First-principles data

rhombohedral LaCrO3 | GGA-PBEsol | lattice parameter a 5.478 angstrom | c-axis length 13.12 angstrom | mass per unit volume 6.981 g cm⁻³ | average distance from each atom to its closest neighbor 2.043 angstrom; vs measured: a = 5.53, c = 13.354 Å (diffraction); LaCrO3 (Pnma): density 6.7 g/cm³
Ca2Cd2SbAsI2 (Fmm2, No. 42) | GLLB-SC | calculated VBM–CBM gap 2.28 eV